Simulation summary

compound; space group; system; theory; remark; result; experiment
Zr2PbP; P63/mmc; -1.5% biaxial strain in the (10-10) plane; DFT-r2SCAN; -; "c lattice constant 14.40 angstrom; ρ_calc 8.060 g/cm^3; average nearest-neighbor distance 2.688 angstrom; minimum first-shell distance around Pb 3.084 angstrom; longest Pb bond length in the first coordination shell 3.086 angstrom; (10-10) out-of-plane strain 2.197 %"; -
V2Pd2GeSi; Pmc21; -; DFT-PBEsol; -; net spin moment 0.29 μB per atom; -
SrCuO2; Cmmm; -; DFT-r2SCAN; -; B_0 115 GPa; -
Mg3PN3; P63/mmc; -; DFT-r2SCAN; -; "C44 90.88 GPa; Poisson's ratio ν_H in the Hill approximation 0.289; longitudinal wave speed c_L in a polycrystal 8.113 km s⁻¹; transverse acoustic velocity v_T in polycrystalline form 4.419 km s⁻¹; Debye temperature (elastic) 625.2 K"; -
orthorhombic NiAg; No. 51; -; DFT-r2SCAN; doubtful; lowest Γ-point phonon frequency excluding acoustic modes (imaginary reported as negative) 72.23 1/cm; -
MnGa2S2Se2; P1; -; DFT-r2SCAN; -; B_0 42 GPa; -
LaMnRuP2; F222; -; DFT-r2SCAN; -; DOS within ~0.4 eV of E_F 0.554 states/eV per atom; -
monoclinic RhCo₆; No. 12; biaxial ε_∥ = +1.5%, (001) plane; TM; -; net spin moment 1.64 μB per atom; -
monoclinic C₈H₂₀Cl₄Se₂Sn; No. 14; external pressure of 1 GPa; r²SCAN+D3(BJ); doubtful; directionally averaged hole effective mass (harmonic mean) 3.256 m₀; -
rhombohedral NbP₆O₁₂; No. 148; biaxial ε_∥ = +2.4%, (0001) plane; rev-vdW-DF2; -; calculated energy gap 0.00 eV; -
cubic NbO₂; No. 225; -; MACE-MPA-0 (machine-learned potential); -; "Hill shear modulus 61.56 GPa; aggregate Young's modulus Y (VRH) 171.9 GPa; energy per atom referenced to the I41/a structure 196.8 meV atom⁻¹; Poisson's ratio ν_H in the Hill approximation 0.396; longitudinal wave speed c_L in a polycrystal 7.467 km s⁻¹; transverse acoustic velocity v_T in polycrystalline form 3.095 km s⁻¹"; NbO2 (tetragonal, I41/a): shear modulus = 97.19 GPa (296 K, Hill average from single-crystal constants, ultrasonic pulse), Poisson's ratio = 0.319 (296 K, Hill average from single-crystal constants, ultrasonic pulse), longitudinal speed of sound = 7.877 km/s (298 K, Hill average from single-crystal constants, ultrasonic pulse), transverse speed of sound = 4.041 km/s (296 K, Hill average from single-crystal constants, ultrasonic pulse)
NaMgYI6; P312; -; DFT-PBEsol; -; Debye temperature (elastic) 124.2 K; -
In3Au2Co2Sb3; P3m1; -; DFT-PBEsol; -; B_0 95 GPa; -
trigonal Pb₂H₃Br; No. 164; -; WC; -; DOS within ~0.2 eV of E_F 0.054 states/eV per atom; -
hexagonal Hf₂N₂Se; No. 194; -; DFT-HSE06; -; "cell length a 3.599 angstrom; c lattice constant 13.11 angstrom; ρ_calc 10.48 g/cm^3; average nearest-neighbor distance 2.272 angstrom; min. NN distance for Hf 2.120 angstrom"; -
monoclinic Pt₂ZrTeSe₅; No. 8; -; DFT-r2SCAN; -; calculated energy gap 0.77 eV; -
ZnRhSi2; P4/nmm; -; DFT-PBEsol; -; formation energy -0.36 eV atom⁻¹; -
triclinic C₄H₄TlI₃N₂; No. 2; -; PBE0+SOC; -; calculated energy gap 3.40 eV; -
monoclinic HfS₂Br₂; No. 12; -; r²SCAN+D3(BJ); -; volume 25.8 Å³ per atom; -
orthorhombic Mg₂AlSi₂; No. 71; +1.6% [010] uniaxial strain; WC; -; DOS within ~0.2 eV of E_F 0.371 states/eV per atom; -
C15 ScCo₂; -; ferromagnetic configuration; DFT-PBEsol; -; volume 13.0 Å³ per atom; ScCo2 (Fd-3m): volume = 13.63 Å³/atom (diffraction)
monoclinic Rb₃KCu₂Sb₂; No. 6; -; DFT-PBEsol; -; volume 34.0 Å³ per atom; -
AuCoS2; R-3m; -; mBEEF; -; directionally averaged hole effective mass (harmonic mean) 0.645 m₀; -
trigonal NbWMn₄; No. 164; -; DFT-PBEsol; -; volume 12.3 Å³ per atom; -